Calculated properties

SnGeSe3 (P21/c), neutral Ge vacancy, 40-atom cell by r²SCAN+rVV10 -> theoretical widest gap near the Fermi level 0.692 eV, theoretical gap between filled and empty levels 0.692 eV
Bi3ScS6 (No. 11), neutral v_Bi (site 1 of 3), calculated in a cell of 40 atoms by HSE06 -> theoretical widest gap near the Fermi level 1.393 eV, theoretical gap between filled and empty levels 0.000 eV
Zn2CdMg3S6 (No. 8), Bi_Mg (site 1 of 3), 1 out of 9 by sX-LDA -> theoretical widest gap near the Fermi level 1.292 eV, theoretical gap between filled and empty levels 0.913 eV, net spin moment of the cell 1 μB, largest spin moment on one atom 0.388 μB
GaInSc2N4 (No. 160), Cd_In, 1 out of 4 by HSE06 -> theoretical widest gap near the Fermi level 1.964 eV, theoretical gap between filled and empty levels 0.000 eV
Sr2SnO4 (P42/ncm), Ir substituting for Sn, 1 in 4 by sX-LDA -> theoretical widest gap near the Fermi level 1.558 eV, theoretical gap between filled and empty levels 1.558 eV, net spin moment of the cell 1 μB, largest spin moment on one atom 0.748 μB [experiment: undoped Sr2SnO4 (Cmce): optical gap 4.6 eV (roughly, at an unstated temperature, by optical absorption)]
ScIn3S6 (P21/m) by r2SCAN -> theoretical widest gap near the Fermi level 1.615 eV, theoretical gap between filled and empty levels 1.615 eV
TiSi6C7 (No. 44), Ge_Si (site 1 of 3), 8.33% Ge doping by HISS -> theoretical widest gap near the Fermi level 2.373 eV, theoretical gap between filled and empty levels 2.373 eV
Cd6MgSe3Te4 (No. 160) by HSE06 -> theoretical widest gap near the Fermi level 1.152 eV, theoretical gap between filled and empty levels 1.152 eV
Cd5S2Se3 (Cm), neutral Se vacancy (site 2 of 3), 30-atom cell by HSE06 -> theoretical widest gap near the Fermi level 1.715 eV, theoretical gap between filled and empty levels 1.715 eV
TiCu2Ag2S4 (No. 121) by PBEsol -> theoretical widest gap near the Fermi level 1.493 eV, theoretical gap between filled and empty levels 1.493 eV
scheelite-type strontium chromate, vanadium on the Cr site, 12.5% V doping by HSE06 -> theoretical widest gap near the Fermi level 2.873 eV, theoretical gap between filled and empty levels 0.879 eV, net spin moment of the cell 1 μB, largest spin moment on one atom 0.252 μB [experiment: undoped SrCrO4 (P21/c): band gap 2.44 eV]
Cs2Na3LiAs2 (Pm), Pb substituting for Na (next to 3 As, 1 Li and 2 Na), 1 in 12 by r²SCAN+rVV10 (remark: doubtful: the moment doesn't fit the electron count, so bands are partly filled on this k-mesh) -> theoretical widest gap near the Fermi level 0.657 eV, theoretical gap between filled and empty levels 0.000 eV
BaHOCl (Pnma), neutral O vacancy, 32-atom cell by HSE06 -> theoretical widest gap near the Fermi level 5.506 eV, theoretical gap between filled and empty levels 5.506 eV
Al2ZnGeN4 (No. 121), B_Ge, 1 out of 5 by LDA -> theoretical widest gap near the Fermi level 2.977 eV, theoretical gap between filled and empty levels 0.000 eV
Hf4CaSr3O12 (No. 6), Sc_Hf (site 2 of 2), 1 out of 8 by r²SCANh -> theoretical widest gap near the Fermi level 5.336 eV, theoretical gap between filled and empty levels 0.000 eV, net spin moment of the cell 1 μB, largest spin moment on one atom 0.158 μB
Al5GaP3As3 (No. 6), neutral Ga_Al (site 2 of 5), calculated in a cell of 24 atoms by PBEsol -> theoretical widest gap near the Fermi level 1.219 eV, theoretical gap between filled and empty levels 1.219 eV